Computed values

Within HSE06, neutral H in an interstitial position in Sr3PbTe4 in Pmmm (32 atoms/cell) is found to have a theoretical widest gap near the Fermi level of 1.180 eV, a theoretical gap between filled and empty levels of 1.180 eV, a net spin moment of the cell of 1 μB and a largest spin moment on one atom of 0.319 μB.

M'-type yttrium tantalate was studied in WC, where its theoretical widest gap near the Fermi level equals 3.974 eV and its theoretical gap between filled and empty levels equals 3.974 eV. As measured, YTaO4 (P2/c) has an optical gap of 5.1 eV (at an unstated temperature, from absorption and luminescence, on a powder).